First-principles data

ScAlN2 in P4/mmm | PBEsol | elastic constant C33 404.6 GPa | elastic constant C44 201.3 GPa
delafossite AgInO2 in R-3m | r2SCAN | elastic constant C33 322.6 GPa | elastic constant C44 10.00 GPa | Poisson's ratio (Hill) 0.384
trigonal Se in P3_121 | PBE (remark: doubtful: it relaxed to a cell whose proportions differ from the given one's by over 8%) | elastic constant C33 84.28 GPa | elastic constant C44 30.77 GPa | Poisson's ratio (Hill) 0.240 | longitudinal sound speed in the polycrystalline material 3.015 km/s | polycrystalline transverse sound velocity 1.763 km/s | elastic-constant Debye temperature TD 195.6 K; vs observed: C33 = 74.1 GPa, C44 = 14.9 GPa (hexagonal, single crystal, 300 K), Poisson's ratio = 0.27, longitudinal speed of sound = 3350 m/s, or 3.35 km/s (293 K), Debye temperature = 150 K (hexagonal); Se (amorphous): transverse speed of sound = 0.96 km/s (290 K)
Cd2SeTe in P3m1 | PBE | elastic constant C33 67.25 GPa | elastic constant C44 11.51 GPa | Poisson's ratio (Hill) 0.345 | longitudinal sound speed in the polycrystalline material 3.248 km/s | polycrystalline transverse sound velocity 1.579 km/s | elastic-constant Debye temperature TD 164.7 K
Pb2SSe in R-3m | PBEsol | elastic constant C33 81.17 GPa | elastic constant C44 49.23 GPa | Poisson's ratio (Hill) 0.266 | longitudinal sound speed in the polycrystalline material 3.495 km/s | polycrystalline transverse sound velocity 1.973 km/s | elastic-constant Debye temperature TD 217.7 K
BaSbPO2 in P4/mmm | PBEsol | elastic constant C33 185.7 GPa | elastic constant C44 33.16 GPa | Poisson's ratio (Hill) 0.256 | longitudinal sound speed in the polycrystalline material 5.281 km/s | polycrystalline transverse sound velocity 3.023 km/s | elastic-constant Debye temperature TD 380.5 K
SrAl2Te4 in I422 | PBEsol | elastic constant C33 75.33 GPa | elastic constant C44 20.68 GPa | Poisson's ratio (Hill) 0.244 | longitudinal sound speed in the polycrystalline material 3.256 km/s | polycrystalline transverse sound velocity 1.894 km/s | elastic-constant Debye temperature TD 197.3 K
TaAs in P-62m | PBEsol | elastic constant C33 249.2 GPa | elastic constant C44 70.97 GPa | Poisson's ratio (Hill) 0.368 | longitudinal sound speed in the polycrystalline material 4.324 km/s | polycrystalline transverse sound velocity 1.978 km/s | elastic-constant Debye temperature TD 245.1 K
TaSi3C2Ge2 in P3m1 | GFN1-xTB (tight binding) | elastic constant C33 226.5 GPa | elastic constant C44 21.89 GPa | Poisson's ratio (Hill) 0.379 | longitudinal sound speed in the polycrystalline material 5.039 km/s | polycrystalline transverse sound velocity 2.227 km/s | elastic-constant Debye temperature TD 294.6 K
In2AlP3 in P3m1 | PBE | elastic constant C33 130.8 GPa | elastic constant C44 31.02 GPa | Poisson's ratio (Hill) 0.273 | empirical Vickers hardness estimate 5.341 GPa | longitudinal sound speed in the polycrystalline material 5.357 km/s | polycrystalline transverse sound velocity 2.991 km/s
Sc2InGaO6 in R3 | PBE | elastic constant C33 239.2 GPa | elastic constant C44 67.23 GPa | Poisson's ratio (Hill) 0.314 | longitudinal sound speed in the polycrystalline material 7.114 km/s | polycrystalline transverse sound velocity 3.704 km/s | elastic-constant Debye temperature TD 542.1 K
MoSiC2 in P63mc | LDA | elastic constant C33 472.2 GPa | elastic constant C44 77.96 GPa
layered perovskite Sr2TiO4, at 4 gigapascals | PBE | elastic constant C33 259.1 GPa | elastic constant C44 68.50 GPa | Poisson's ratio (Hill) 0.267 | longitudinal sound speed in the polycrystalline material 7.059 km/s | polycrystalline transverse sound velocity 3.980 km/s | elastic-constant Debye temperature TD 553.0 K
NbN in I41md | PBEsol | elastic constant C33 641.8 GPa | elastic constant C44 222.0 GPa | Poisson's ratio (Hill) 0.210 | longitudinal sound speed in the polycrystalline material 9.005 km/s | polycrystalline transverse sound velocity 5.457 km/s | elastic-constant Debye temperature TD 811.2 K; vs observed: NbN (hexagonal epsilon-NbN, P63/mmc): Poisson's ratio = 0.272 (ceramic, 300 K, ultrasonic interferometry), longitudinal speed of sound = 8.77 km/s (ceramic, 300 K, ultrasonic interferometry), transverse speed of sound = 4.91 km/s (ceramic, 300 K, ultrasonic interferometry), Debye temperature = 738 K (ceramic, 300 K, from elastic constants, ultrasonic interferometry)
BaBr2 in P-62m, using the BaCl2 cell parameters | PBEsol | elastic constant C33 74.03 GPa | elastic constant C44 26.58 GPa
Re2SSe3 in P-3m1 | PBE+D3(BJ) | elastic constant C33 66.02 GPa | elastic constant C44 21.77 GPa | Poisson's ratio (Hill) 0.198
SnHfS2Se2 in P3m1 | PBE+D3(BJ) | elastic constant C33 36.45 GPa | elastic constant C44 8.81 GPa | Poisson's ratio (Hill) 0.242
ScInO3 in R3c | r2SCAN | elastic constant C33 244.6 GPa | elastic constant C44 76.87 GPa
Cd2SnGeO6 in R3 | PBEsol | elastic constant C33 198.3 GPa | elastic constant C44 77.25 GPa | harmonic average of the effective mass of holes over crystal directions 1.976 m₀
Ge7C in R3 | LDA | elastic constant C33 133.3 GPa | elastic constant C44 51.18 GPa
hexagonal diamond Si | LDA | elastic constant C33 222.7 GPa | elastic constant C44 50.62 GPa
Cu2InGaO4 in P-3m1 | WC | elastic constant C33 422.4 GPa | elastic constant C44 17.63 GPa | Poisson's ratio (Hill) 0.376 | longitudinal sound speed in the polycrystalline material 5.713 km/s | polycrystalline transverse sound velocity 2.551 km/s | elastic-constant Debye temperature TD 369.9 K
chalcopyrite ZnGeAs2 in I-42d | LDA | elastic constant C33 111.2 GPa | elastic constant C44 56.06 GPa | Poisson's ratio (Hill) 0.251 | longitudinal sound speed in the polycrystalline material 4.873 km/s | polycrystalline transverse sound velocity 2.809 km/s | elastic-constant Debye temperature TD 332.6 K; vs observed: transverse speed of sound = 2.73 km/s, Debye temperature = 263 K (from elastic constants)
Cu6S4SeTe in P3m1 | PBEsol | elastic constant C33 128.6 GPa | elastic constant C44 14.26 GPa